Computed values

With GW (G0W0 from PBEsol), we obtain for Cd2 O7 V2 in C2/m a theoretical band-gap energy of 4.34 eV.
Calculations on FrBaF3 in R3c with B3LYP+SOC yield a cell volume per atom of 26.6 Å³ per atom.
Calculations on orthorhombic SiS2 (uniaxial strain ε = +3% along [100]) with PBEsol+D3(BJ) (remark: doubtful: it relaxed to a cell whose proportions differ from the given one's by over 8%) yield a minimum optical phonon frequency ω_min at the Γ point (imaginary modes negative) of 86.52 cm⁻¹.
Calculations on TiNb2 in I4/mmm with vdW-DF3-opt2 yield a density of states N(E) averaged over approximately EF ± 0.4 eV of 1.582 states/eV per atom.
With r2SCAN, we obtain for Ge1 Si3 W1 Zr1 in P4mm (in the TaWGeSi3 lattice) a density of states N(E) averaged over approximately EF ± 0.2 eV of 0.281 states/eV per atom, an intraband plasma frequency ωp (isotropic average) of 4.760 eV, an unscreened plasma energy in the basal plane of 5.166 eV, a c-axis Drude plasma frequency of 3.822 eV, a ρ0λ averaged over transport directions of 15.31 10⁻¹⁶ Ω m² and a basal-plane ρλ of 13.29 10⁻¹⁶ Ω m².
Calculations on Cr1 Ru1 Ta2 in Fm-3m (in the Ta2WRu lattice) with r2SCAN yield a density of states N(E) averaged over approximately EF ± 0.2 eV of 0.242 states/eV per atom, an average Fermi velocity of 4.285 10⁵ m/s and a largest on-site spin moment of 0.000 Bohr magnetons.
Calculations on SbGa3Se4Te2 in Cm with LDA yield an electron band mass of 0.43 m_e.
With PBEsol, we obtain for TiSnO4 in I41md an enthalpy of formation of -2.38 eV atom⁻¹.
Calculations on ordered Cs1.5K0.5LiP in Pm with PBEsol yield a cell volume per atom of 32.3 Å³ per atom.
With r2SCAN, we obtain for Cd3 Mg3 S4 Te2 in P3m1 (remark: without LO-TO splitting) a highest Γ-point phonon frequency of 387 cm⁻¹.
With PBEsol, we obtain for Ca2 Hg1 O3 in R-3m a minimum optical phonon frequency ω_min at the Γ point (imaginary modes negative) of 97.91 cm⁻¹.
With PBEsol, we obtain for Li2 O1 in P4_2/mnm (biaxially strained by -1.2% in the (110) plane) (remark: without LO-TO splitting) a highest Γ-point phonon frequency of 720 cm⁻¹. Experimentally, unstrained Li2 O1 (antifluorite, Fm-3m) has a highest zone-centre phonon of 520 cm⁻¹ (powder, Raman spectroscopy).
Calculations on Ga2 In3 Sb3 Te3 in Pmm2 with HSE06 (remark: doubtful: it includes the strain energy of another functional's geometry) yield a ΔH_mix relative to Ga5Sb3Te3 (Pmm2) and In5Sb3Te3 (Pmm2) of -2.346 meV per atom.
Calculations on Heusler Fe2GaV with LDA (remark: without LO-TO splitting) yield a highest Γ-point phonon frequency of 312 cm⁻¹.
With HSE06, we obtain for Mg2 Pd2 Sc1 in C2/m (uniaxial strain ε = +1.6% along [001]) (remark: without LO-TO splitting) a highest Γ-point phonon frequency of 275 cm⁻¹.
Calculations on Ti2CoPtNi2Zn2 in C222 with PBEsol yield a cell volume per atom of 12.6 Å³ per atom.